HfTa4C5 [I4/mmm] was studied in PBEsol (remark: without LO-TO splitting), where its ω_max(Γ) equals 656 cm⁻¹. Within r²SCAN, Mg2Au3Cu [Cmmm] is found to have a mean atomic volume of 16.3 A^3/atom. As measured, Ba2LaRuO6 (P-1) has an ordered moment of 1.96 μB (powder, for Ru, neutron diffraction). Ba2LaRuO6 [P-1] was studied in HSE06 (remark: not the ground state), where its calculated widest DOS gap near the Fermi level EF equals 2.231 eV, its calculated gap between the highest occupied and lowest unoccupied levels equals 2.231 eV and its largest single-site spin moment (m_max) equals 1.903 μ_B. The (11-20) surface of Th2N2S [P-3m1] (15.9 Å film) was studied in PBEsol, where its EA equals 2.24 eV. The neutral Pd vacancy (next to 3 Cu, 1 Ni and 8 Pd) in Pd6NiCu [C2/m] (32-atom cell) was studied in WC, where its mean density of states in a window of roughly ±0.4 eV centred on EF equals 1.444 states/eV per atom, its spin polarization near the Fermi level equals -31.65 % and its largest single-site spin moment (m_max) equals 0.976 μ_B. Within vdW-DF3-opt2, Hf3Zr3GaBi2 [P-62m] is found to have a calculated bandgap energy of 0.00 eV. The (10-11) surface of mu-Ta6Fe7 (8.2 Å film) was studied in r²SCAN, where its net magnetic moment μ equals 1.19 μB/atom. Sr4Mn3ReSi4 [I-42m] was studied in PBEsol, where its Poisson's ratio (Hill) equals 0.182, its vL (polycrystal) equals 3.531 km s⁻¹, its speed of sound (shear waves, polycrystal) equals 2.200 km s⁻¹ and its Debye temperature from elastic constants equals 253.2 K. The neutral B vacancy (site 1 of 2) in huntite-type TmAl3B4O12 (40-atom cell) was studied in MVS, where its total spin moment ms of the cell equals 7 μ_B and its largest single-site spin moment (m_max) equals 2.729 μ_B. Within SCAN+rVV10, CdPb3S4 [Pm-3m] is found to have a mean atomic volume of 24.7 A^3/atom. Within r2SCAN+SOC, the (101) surface of Ti4TaRu5 [P4/mmm] (12.0 Å film) (remark: doubtful) is found to have a mean density of states in a window of roughly ±0.2 eV centred on EF of 0.538 states/eV per atom. Within HSE06, neutral interstitial Li in CsLiZrF6 [P312] (27-atom cell) is found to have a calculated widest DOS gap near the Fermi level EF of 6.858 eV, a calculated gap between the highest occupied and lowest unoccupied levels of 1.540 eV, a total spin moment ms of the cell of 1 μ_B and a largest single-site spin moment (m_max) of 0.694 μ_B. La2Pd3InSi4 [P-4m2] was studied in r²SCAN, where its cell parameter a equals 4.293 Å and its cell parameter along the c axis equals 10.40 Å. Al substituting for Zn in Sr2Zn2Sb2O [P63/mmc] (1 in 12) was studied in r2SCAN+D3(BJ) (remark: doubtful: it includes the strain energy of another functional's geometry), where its ΔE_sub equals 0.22 eV. Within PET-MAD-S 1.6 (machine-learned potential), Ti2TaZn6 [P6/mmm] is found to have a min. optical phonon freq. at Γ (imag. as negative) of 90.82 cm⁻¹. The (11-20) surface of Sc2InS [R3m] (3.5 Å film) was studied in rev-vdW-DF2, where its mean density of states in a window of roughly ±0.2 eV centred on EF equals 1.150 states/eV per atom.